Calculated properties

According to DFT-r2SCAN, indium(III) phosphide in P4_2/mnm has an atomic volume of 27 Å3/atom. When InP (F-43m) is measured, the volume is 25.03 Å³/atom (diffraction).
According to DFT-PBEsol, Ta2Mo in P4/nmm has a wavenumber of the lowest-lying optical phonon at the Brillouin zone centre (negative if imaginary) of 75.11 1/cm.
At the r²SCAN+SOC level, Cr3Si4 in I4/mmm shows an electronic DOS in a window of about ±0.2 eV centered on the Fermi energy of 0.366 states/eV per atom.
At the PET-OMat-S (machine-learned potential) level, ZrCuAl in P-62m shows a bulk modulus B0 of 116 GPa.